Formula; Symmetry; System; Theory; Remark; Result; lab value
orthorhombic BiMoN₃; #63; -; r²SCAN; -; V/N 14.6 A^3/atom; -
triclinic NBrCl; #2; -; PET-OMat-S+D3(BJ) (machine-learned potential); -; V/N 27.9 A^3/atom; -
triclinic Au₂CdGeSe₂S₂; #1; -; r²SCAN; -; theoretical electronic band gap 1.69 eV; -
trigonal Mg₂SeBr₂; #164; -; rev-vdW-DF2; -; theoretical direct gap E_g,dir 3.079 eV; -
tetragonal ordered Cd₀.₂₅Zn₀.₇₅S; #115; on the lattice of CdZn3Se4; HSE06; -; min. optical phonon freq. at Γ (imag. as negative) 59.37 cm-1; -
trigonal HfSn₂S₃Se₃; #156; -; rVV10; -; "stiffness matrix element C13 14.79 GPa; stiffness matrix element C33 35.92 GPa; stiffness matrix element C44 9.30 GPa; ν (Hill average) 0.261"; -
tetragonal ordered HgSn₀.₅Ge₀.₅P₂; #82; -; PBE0-1/3; -; theoretical electronic band gap 1.83 eV; -
trigonal B₂Al₄P₅As; #156; +0.75% biaxial strain in the (0001) plane; r²SCAN; without LO-TO splitting; highest-frequency Γ mode without LO–TO splitting 712 cm-1; -
cubic RbTcF₆; #225; -; WC; -; theoretical electronic band gap 0.00 eV; -
PdInAgCu; P4mm; -; HSE06; -; min. optical phonon freq. at Γ (imag. as negative) 98.87 cm-1; -
tetragonal Co₂B; #140; at 8 GPa; GGA-PBEsol; without LO-TO splitting; highest-frequency Γ mode without LO–TO splitting 552 cm-1; -
PtSb2; Fm-3m; -; LDA; -; DOS within ~0.2 eV of E_F 0.345 states/eV per atom; -
monoclinic Cu₂SnS₃; #9; +0.5% uniaxial strain along [001]; r²SCAN; without LO-TO splitting; highest-frequency Γ mode without LO–TO splitting 354 cm-1; -
L10 VIr; -; -; HSE06; -; V/N 13.4 A^3/atom; volume = 14.00 Å³/atom (diffraction)
InGaPSb; P2221; -; GGA-PBEsol; -; maximum zone-centre phonon frequency ω_max of the modelled cell 296.4 cm-1; -
rhombohedral ReAgF₆; #148; -; r²SCAN; -; maximum atom-resolved spin moment 1.125 μ_B; -